{"compound": "GeSiO4", "space_group": "Ima2, orthorhombic", "system": "under an applied pressure of 3 GPa", "method": "DFT-r2SCAN", "computed lowest direct band-gap energy E_dir [eV]": 4.721}
{"compound": "Ga4As3Sb", "space_group": "Cm", "system": "+1.5% biaxial strain in the (001) plane", "method": "mBJ", "computed lowest direct band-gap energy E_dir [eV]": 0.742, "expt.": "GaAs0.75Sb0.25 (alloy, F-43m): band gap 1.08 eV (film, 300 K, photoemission)"}
{"compound": "Mo2SSe3", "system": "nanosheet, biaxial strain ε_∥ = +0.75%", "method": "HSE06@PBE", "computed lowest direct band-gap energy E_dir [eV]": 2.085}
{"compound": "copper tin molybdenum sulfide (Cu6SnMoS8)", "space_group": "Pm, monoclinic", "system": "biaxially strained by +1% in the (001) plane", "method": "PBE+U", "computed lowest direct band-gap energy E_dir [eV]": 0.632}
{"compound": "TiO2", "space_group": "P42/mnm", "system": "on the lattice of GeO2", "method": "DFT-PBEsol", "computed lowest direct band-gap energy E_dir [eV]": 1.843, "expt.": "unstrained TiO2 (rutile, P42/mnm): smallest direct gap 3.2 eV"}
{"compound": "scandium gallium nitride (Sc2GaN3)", "space_group": "P-3m1, trigonal", "system": "biaxially strained by -1% in the (0001) plane", "method": "DFT-HSE06", "computed lowest direct band-gap energy E_dir [eV]": 3.133}
{"compound": "GeSn2N4", "space_group": "I-42d", "method": "PBE0@PBE", "computed lowest direct band-gap energy E_dir [eV]": 2.044}
{"compound": "Ba2ZnWO6", "space_group": "Fm-3m", "system": "-2.4% uniaxial strain along [110]", "method": "HSE06@PBE", "computed lowest direct band-gap energy E_dir [eV]": 4.926}
{"compound": "gallium phosphide (GaP)", "method": "GW (G₀W₀@PBE)", "computed lowest direct band-gap energy E_dir [eV]": 2.443, "expt.": "smallest direct gap 2.78 eV (zincblende, 300 K, at zone centre)"}
{"compound": "A-type Y2O3", "method": "DFT-PBE", "computed lowest direct band-gap energy E_dir [eV]": 4.406, "expt.": "Y2O3 (Ia-3): band gap 5.6 eV (approximate value)"}
{"compound": "MgZnO2", "space_group": "Cmmm", "system": "+1.6% biaxial strain in the (001) plane", "method": "PBE+D3", "computed lowest direct band-gap energy E_dir [eV]": 2.089, "expt.": "MgZnO2 (alloy, P63mc): band gap 4.5 eV (film)"}
{"compound": "spinel In2ZnO4", "method": "DFT (LDA)", "computed lowest direct band-gap energy E_dir [eV]": 0.993}
{"compound": "indium gallium aluminum oxide (InGa2AlO6)", "space_group": "R3, rhombohedral", "system": "-1% uniaxial deformation along [0001]", "method": "HSE06@PBE", "computed lowest direct band-gap energy E_dir [eV]": 4.154}
{"compound": "CuBiSCl2", "space_group": "Cmcm, orthorhombic", "method": "PBEsol+D3(BJ)", "computed lowest direct band-gap energy E_dir [eV]": 0.423, "expt.": "optical gap 1.25 eV (at an unstated temperature, by diffuse reflectance, on a polycrystalline sample)"}
{"compound": "silver lithium chloride (AgLiCl2)", "space_group": "R-3m, rhombohedral", "system": "-1% uniaxial deformation along [0001]", "method": "HSE06@PBE", "computed lowest direct band-gap energy E_dir [eV]": 4.593}
{"compound": "barium zirconium titanium oxide (Ba2ZrTiO6)", "space_group": "P4mm, tetragonal", "system": "under biaxial strain of -3% in the (110) plane, other dimensions fixed", "method": "HSEsol", "computed lowest direct band-gap energy E_dir [eV]": 4.094}
{"compound": "Bi3As3Te4Se2", "space_group": "P3m1, trigonal", "method": "optB88-vdW", "computed lowest direct band-gap energy E_dir [eV]": 0.182}
{"compound": "magnesium cadmium sulfide (MgCdS2)", "space_group": "R3m, rhombohedral", "system": "biaxially strained by -2% in the (0001) plane", "method": "RPBE", "computed lowest direct band-gap energy E_dir [eV]": 1.992}
{"compound": "2H-ZnS", "system": "-1.2% uniaxial deformation along [11-20]", "method": "HSE06@PBE", "computed lowest direct band-gap energy E_dir [eV]": 3.428, "expt.": "unstrained ZnS (2H, P63mc): band gap 3.91 eV (2 K, gap at Gamma)"}
{"compound": "rutile MgF2", "method": "DFT-PBEsol", "computed lowest direct band-gap energy E_dir [eV]": 6.693, "expt.": "band gap 12.4 eV (reflectance)"}
{"compound": "K2SeBr6", "space_group": "Fm-3m", "system": "+2.25% biaxial strain in the (001) plane", "method": "HSE06@PBE", "computed lowest direct band-gap energy E_dir [eV]": 2.941}
{"compound": "bismuth oxide (Bi2O3)", "space_group": "P-3m1, trigonal", "method": "DFT-r2SCAN", "computed lowest direct band-gap energy E_dir [eV]": 1.925, "expt.": "Bi2O3 (β, tetragonal, P-421c): band gap 2.58 eV"}
{"compound": "NaNO2", "space_group": "Imm2, orthorhombic", "method": "PBEsol+D3", "computed lowest direct band-gap energy E_dir [eV]": 2.481, "expt.": "optical gap 3.14 eV (single crystal, 298 K, approximate, optical absorption edge)"}
{"compound": "tungsten molybdenum oxide (WMoO6)", "space_group": "Pmm2, orthorhombic", "system": "biaxially strained by -2% in the (010) plane", "method": "HSE06@PBE", "computed lowest direct band-gap energy E_dir [eV]": 2.132}
{"compound": "high quartz (SiO2)", "system": "biaxially strained by -1% in the (10-10) plane", "method": "HSE06@PBE", "computed lowest direct band-gap energy E_dir [eV]": 7.782, "expt.": "unstrained SiO2 (P42/mnm): optical gap 8.75 eV (single crystal, 290 K, optical absorption threshold)"}
{"compound": "magnesium cadmium zinc oxide (MgCdZn2O4)", "space_group": "Pm, monoclinic", "method": "PBE0@PBE", "computed lowest direct band-gap energy E_dir [eV]": 3.131}
{"compound": "magnesium zinc oxide (MgZn3O4)", "space_group": "Cm, monoclinic", "system": "strained +3.6% in shear between [010] and [100]", "method": "HSE06@PBE", "computed lowest direct band-gap energy E_dir [eV]": 3.076, "expt.": "Mg0.25Zn0.75O (alloy, wurtzite, P63mc): band gap 3.8 eV (film, 300 K, optical absorption)"}
{"compound": "gallium aluminum nitride (GaAlN2)", "space_group": "P3m1, trigonal", "system": "biaxially strained by +1.6% in the (0001) plane", "method": "HSE06@PBE", "computed lowest direct band-gap energy E_dir [eV]": 3.816}
{"compound": "gallium aluminum oxide (GaAlO3)", "space_group": "Cm, monoclinic", "system": "biaxially strained by -0.5% in the (001) plane", "method": "HSE06@PBE", "computed lowest direct band-gap energy E_dir [eV]": 4.937, "expt.": "GaAlO3 (alloy, R-3c): band gap 6.45 eV (film, XPS energy-loss onset)"}
{"compound": "Ge5SiN8", "space_group": "I-4, tetragonal", "method": "DFT-PBE", "computed lowest direct band-gap energy E_dir [eV]": 2.341}
{"compound": "Na3HF2", "space_group": "C2/m", "system": "+1.6% uniaxial strain along [100]", "method": "DFT-PBE", "computed lowest direct band-gap energy E_dir [eV]": 4.254}
{"compound": "yttrium aluminum nitride (YAlN2)", "space_group": "P4/mmm, tetragonal", "method": "HSEsol", "computed lowest direct band-gap energy E_dir [eV]": 1.564}